DFT (r2SCAN) predicts that GaRh2V (space group I4/mmm) has a magnetization M of 0.22 μB per atom.
hybrid DFT (HSE06) predicts that C14H12CoN2O10 (space group P-1) has a magnetization M of 0.08 μB per atom.
DFT (PBEsol) predicts that TbCs3F6 (space group Fm-3m) has a magnetization M of 0.60 μB per atom.
DFT (PBEsol) predicts that IrBaCs2O4 (space group I-4m2) (remark: not the ground state; doubtful: a reported test of magnetic order or of stability may not show what is said of it) has a magnetization M of 0.00 μB per atom.
hybrid DFT (HSE06) predicts that MnNi4Ge6 (space group I-42m) has a magnetization M of 0.42 μB per atom.
DFT (PBEsol) gives Ga2MnSr2O6 (space group R-3m) (pressurized to 5 GPa) a magnetization M of 0.27 μB per atom.
TASK gives Ru3FeDy2Si4 (space group C222) a magnetization M of 1.12 μB per atom.
TM predicts that MnGe2SeTe2 (space group Immm) (remark: not the ground state) has a magnetization M of 0.83 μB per atom.
rev-vdW-DF2 gives CoLiCl3 (space group Cmc21) (AFM stacking of FM (001) layers) a magnetization M of 0.00 μB per atom.
DFT (PBEsol) gives Pt4Ce3Ge2Si2 (space group Immm) (pressurized to 3 GPa) a magnetization M of 0.03 μB per atom.
DFT (r2SCAN) gives B20-type MnGe (FM configuration) a magnetization M of 1.23 μB per atom. In experiments on MnGe (cubic B20 (FeSi type), P213), the saturation moment per atom is 1 μB (ceramic, high-field magnetisation).
DFT (r2SCAN) predicts that MnBa2P2O8 (space group C2/m) ((001) in-plane biaxial strain of +0.8%) has a magnetization M of 0.38 μB per atom.
BEEF-vdW predicts that NiCo3Zr2Si4 (space group C222) has a magnetization M of 0.05 μB per atom.
DFT (PBE) predicts that V6FeNi6 (space group R-3m) has a magnetization M of 0.07 μB per atom.
PBE+U gives V2S3O9 (space group P1) a magnetization M of 0.00 μB per atom.
DFT (PBEsol) predicts that BiCoRh2 (space group I4/mmm) (UUD spin structure) has a magnetization M of 0.17 μB per atom.